Computed values

Q: What does GFN1-xTB (tight binding) give for CoNi3Si8 [Pm-3m]?
A: The volume is 15 Å^3/atom.

Task: estimate the PET-MAD-S 1.6 (machine-learned potential) result for InGaP2 [P3m1].
Answer: volume 23 Å^3/atom

Q: What does PET-OMat-S (machine-learned potential) give for Hf5SiN8 [I-4]?
A: The volume is 13 Å^3/atom.

Task: estimate the MACE-MPA-0 (machine-learned potential) result for Pb3SnRu2O9 [P4/mmm].
Answer: volume 13 Å^3/atom

Q: What does PET-OMat-S (machine-learned potential) give for Ga3Sb3N4As2 [Cm]?
A: The volume is 19 Å^3/atom.

Q: What does PET-OMAD-S (machine-learned potential) give for BiAlO3 [R-3c] (at 2.5 GPa)?
A: The volume is 11 Å^3/atom.

When unstrained RbCd4As3 (R-3m) is measured, the volume is 26.70 Å³/atom (200 K, diffraction).
Task: estimate the PET-OMat-S (machine-learned potential) result for RbCd4As3 [R-3m] (-1% biaxial strain in the (0001) plane).
Answer: volume 28 Å^3/atom

Task: estimate the EAM (force field) result for NiCu [Cmmm].
Answer: volume 12 Å^3/atom

Q: What does GGA-PBE give for HfMn6Sn6 [P6/mmm] (-1.5% biaxial strain in the (0001) plane)?
A: The volume is 17 Å^3/atom.

Task: estimate the GGA-PBEsol result for TiSiO4 [Cmmm] (-1% biaxial strain in the (001) plane).
Answer: volume 9 Å^3/atom

In experiments on unstrained SiC (P63mc), the volume is 10.34 Å³/atom (diffraction).
Task: estimate the GGA-PBE result for 2H-SiC (-0.75% biaxial strain in the (0001) plane).
Answer: volume 10 Å^3/atom

Q: What does WC give for ZnPbS2 [R-3m]?
A: The volume is 21 Å^3/atom.

Q: What does GGA-PBEsol give for Pt2Ni2SiGe3 [Pm]?
A: The volume is 14 Å^3/atom.

Q: What does GFN1-xTB (tight binding) give for Al4PSbAs2 [I-4] (+2.4% biaxial strain in the (110) plane)?
A: The volume is 23 Å^3/atom.

Q: What does SevenNet-l3i5 (machine-learned potential) give for ScBi2AlO6 [R3]?
A: The volume is 13 Å^3/atom.

Task: estimate the DFT-LDA result for TaNbCN [P4/mmm].
Answer: volume 11 Å^3/atom

Task: estimate the r²SCAN result for ZrTi3N4 [Cmmm] (-0.8% biaxial strain in the (001) plane).
Answer: volume 10 Å^3/atom

Q: What does PET-OMat-S (machine-learned potential) give for ZrWSi2 [Pmmm] (at 3 GPa)?
A: The volume is 16 Å^3/atom.

In experiments on Mo (Im-3m), the volume is 15.58 Å³/atom (diffraction).
Q: What does DFT-LDA give for Mo [Im-3m]?
A: The volume is 15 Å^3/atom.

Task: estimate the MACE-MPA-0 (machine-learned potential) result for AuFeSe2 [R3m].
Answer: volume 24 Å^3/atom

Task: estimate the GGA-PBEsol result for Sr2RuTaO6 [P4/mmm].
Answer: volume 12 Å^3/atom

Task: estimate the PBE+D3(BJ) result for MgZnNI [R3m] (at 8 GPa).
Answer: volume 15 Å^3/atom

Q: What does GGA-PBEsol give for La5N4Sb [C2/m] (-1% biaxial strain in the (010) plane)?
A: The volume is 22 Å^3/atom.

Q: What does GGA-PBEsol give for Si5Ge3Sn2 [R3m]?
A: The volume is 23 Å^3/atom.